Simulation summary

Task: estimate the PET-OMat-S (machine-learned potential) result for 4H-SiC (initial space group P63mc, form 1).
Answer: average volume per atom 10 Å3/atom
Measurements on SiC (27-layer polytype, R3m) find a volume of 10.34 Å³/atom (diffraction).

Q: What does PBEsol+D3 give for AlIn6As7 in Cm (-0.8% [100] uniaxial strain) (remark: doubtful: the gap is so narrow that the bands may be crossed or inverted)?
A: The calculated band gap is 0.0 eV.

Q: What does PBEsol give for ScGa2AlN4 in P-42m (at 16 GPa)?
A: The volume change is -7.435 %.

Q: What does PBEsol give for Ga2InScO6 in Cm (ε_biax = +2% in the (001) plane)?
A: The average volume per atom is 12 Å3/atom.

Task: estimate the PET-OMat-S (machine-learned potential) result for CoFe in R-3m (-1.5% uniaxial strain along [0001]).
Answer: average volume per atom 11 Å3/atom
Measurements on unstrained CoFe (Pm-3m) find a volume of 11.66 Å³/atom (diffraction).

Task: estimate the PBE result for beta-Si3N4 (pressure: 4 GPa).
Answer: volume change -1.638 %

Q: What does PBE give for α-CdSO4 in Pmn21 (-4.5% uniaxial strain along [001])?
A: The average volume per atom is 13 Å3/atom.
Measurements on unstrained CdSO4 (Pmn21) find a volume of 12.12 Å³/atom (diffraction).

Task: estimate the SCAN result for Sn2YKO6 in Amm2 (initial space group Cm).
Answer: relative total energy (Amm2 phase taken as zero) 0.00 meV/atom

Q: What does MACE-MPA-0 (machine-learned potential) give for Y2LuLaO6 in P3m1 (ε_biax = -0.75% in the (0001) plane)?
A: The strain energy E_s is 1.231 meV/atom and the direction-averaged in-plane stress σ_ip (positive for tension) is -1.876 GPa.

Q: What does PET-OMat-S (machine-learned potential) give for NiFeB2 in Pmc2_1 (+1.6% [010] uniaxial strain)?
A: The strain energy E_s is 2.032 meV/atom and the uniaxial stress σ (positive in tension) is 5.082 GPa.

Q: What does LDA give for MnCl2 in C2/m?
A: The highest spin magnetic moment among all atomic sites is 4.472 Bohr magnetons.

Task: estimate the PBE+U result for Ni2K4O5 in P2_1/c.
Answer: highest spin magnetic moment among all atomic sites 1.970 Bohr magnetons

Q: What does PBE give for rock-salt PbSe?
A: The crystallographic density D_x is 7.913 g/cm3, the average distance from each atom to its closest neighbor is 3.108 Å, the unit cell dimension a is 6.216 Å and the average Se-site bond length (6 nearest neighbors) is 3.108 Å.
Experimentally, it has a density of 8.269 g/cm³ (clausthalite, X-ray) and a = 6.147 Å (300 K).

Q: What does PBE give for zinc-blende ScN in F-43m?
A: The S-wave velocity of the polycrystalline material is 3.673 km s⁻¹ and the θ_D from elastic constants is 502.7 K.
Experimentally, ScN (Fm-3m) has a Debye temperature of 721 K.

Task: estimate the PBE result for Sn8CuPd in C222.
Answer: distance from Cu to its farthest first-shell neighbor 2.823 Å

Q: What does EAM (force field) give for Al4CuPt3 in R3 (remark: without LO-TO splitting)?
A: The highest Γ-point phonon frequency is 313 cm⁻¹.

Task: estimate the PET-OMat-S (machine-learned potential) result for Al2NiRu in P4/mmm (ε_biax = -1% in the (001) plane).
Answer: average volume per atom 13 Å3/atom

Task: estimate the PBEsol result for Ta2NbSi6 in C222 (on the lattice of Ta2NbGe6).
Answer: average distance from each atom to its closest neighbor 2.643 Å and average Si-site bond length (10 nearest neighbors) 2.774 Å

Task: estimate the PBE+D3(BJ) result for MoAs2 in I4/mmm.
Answer: DOS near E_F (about ±0.2 eV) 0.681 states/eV per atom

Task: estimate the PBE result for VTiO4 in Imm2.
Answer: DOS near E_F (about ±0.2 eV) 0.466 states/eV per atom, spin polarisation in the vicinity of the Fermi level 94.70 %, highest spin magnetic moment among all atomic sites 0.978 Bohr magnetons and relative total energy (I-4m2 phase taken as zero) -0.83 meV/atom

Q: What does PBE give for WTiO5 in Pmc2_1 (ε_biax = -1% in the (001) plane)?
A: The calculated band gap is 2.3 eV.

Q: What does PET-MAD-S 1.6 (machine-learned potential) give for NbTa5N3 in Cm (ε_biax = -2% in the (001) plane)?
A: The strain energy E_s is 9.504 meV/atom and the direction-averaged in-plane stress σ_ip (positive for tension) is -5.888 GPa.

Q: What does PBE+D3(BJ) give for Ga2TeSe in R3m (at 1 GPa)?
A: The lowest zone-centre optic mode frequency (negative when imaginary) is 51.52 cm⁻¹.

Task: estimate the PET-OMAD-S (machine-learned potential) result for BiSbSe3 in C2.
Answer: formation energy per atom -0.2 eV per atom